Calculated properties

| compound | space group | system | functional | remark | magnetic moment [μB/atom] | experiment |
|---|---|---|---|---|---|---|
| MnRuCoAl | F-43m | - | DFT (PBEsol) | - | 0.75 | - |
| Ti3Cu4 | I4/mmm | - | AM05 | doubtful: the run may have ended in a false, metastable or unconverged electronic or spin state | 0.00 | - |
| Ti4NbCo5 | P4/mmm | - | DFT-LDA | - | 0.00 | - |
| CdMn2SnO6 | R3 | - | DFT (PBEsol) | - | 0.80 | - |
| Cr2Pt4NiPd | I4/mmm | - | HSE03 | - | 1.09 | - |
| Na2FeO2 | P-3m1 | - | TASK | not the ground state | 0.94 | - |
| L10 MnPd | P4/mmm | -2.25% strain along [110], no Poisson relaxation | TM | - | 0.00 | - |
| CaReBr5Cl | P1 | in the unit cell of CaMnBr5Cl | HSE06 hybrid DFT | - | 0.38 | - |
| CrPt2Ni | P4/mmm | - | HSE03 | - | 1.19 | - |
| Gd3CsNa2S6 | C2/m | - | HSE06 hybrid DFT | - | 1.75 | - |
| Fe4Ir | I4/m | +2% axial strain in the [110] direction | r2SCAN meta-GGA | - | 2.41 | - |
| CeCuGe | P63/mmc | (0001)-plane biaxial strain: -1.6% | HSE06 hybrid DFT | - | 0.34 | unstrained CeCuGe (P63/mmc): saturation moment per atom = 0.4 μB (powder, 4.2 K, magnetization to 35 T extrapolated to zero field) |
| V3Mn2Fe | P4/mmm | - | DFT-LDA | - | 0.06 | - |
| Y2Co2In | Immm | - | HISS | doubtful: the cell isn't fully relaxed | 0.56 | - |
| MnFe2In | Fm-3m | - | MS-B86bl | not the ground state | 1.95 | - |
| NiPt3 | Pm-3m | in the unit cell of TaPt3 | DFT-LDA | - | 0.32 | - |
| ScNiF6 | R-3 | under 6 GPa pressure | r2SCAN meta-GGA | - | 0.38 | - |
| InMnGaF6 | P312 | +3% equibiaxial strain in (0001), other strain components zero | mTASK | - | 0.56 | - |
| MnCo2 | Fd-3m | - | PBEsol+SOC | - | 2.28 | - |
| FeCo4Mn | P6/mmm | -2.4% axial strain in the [0001] direction | DFT (PBEsol) | doubtful | 0.63 | - |
| YCo2P2 | I4/mmm | - | AM05 | - | 0.25 | - |
| CoPt2Ni2 | I4mm | - | DFT-LDA | - | 0.72 | - |
| YMoGa | P4/nmm | - | r2SCAN meta-GGA | - | 0.22 | - |
| FeTaSe3 | P21/m | - | DFT-LDA | not the ground state | 0.48 | - |
| CoCuZnAl | Cmm2 | - | HSE06 hybrid DFT | - | 0.36 | - |
| VCr3S6 | R-3 | - | GAM | not the ground state | 1.10 | V0.25Cr0.75S1.5 (alloy, R-3): saturation moment per atom = 0.092 μB (5 K, SQUID) |
| gamma′-trinickel aluminide | Pm-3m | (110)-plane biaxial strain: +3.6% | DFT (PBEsol) | - | 0.18 | unstrained Ni3Al (L12, Pm-3m): saturation moment per atom = 0.0575 μB |
| Cs2MoOBr5 | I4mm | (001)-plane biaxial strain: -1.5% | PBEsol+SOC | - | 0.11 | - |
| Co7In | Fm-3m | in the unit cell of Rh7In | DFT (PBEsol) | - | 1.46 | - |
| VZn3 | Cmcm | - | DFT-LDA | - | 0.14 | - |
| Co2NiIn3 | P4/mmm | - | BEEF-vdW | - | 0.23 | - |
| KRhF6 | R-3 | - | HISS | - | 0.25 | - |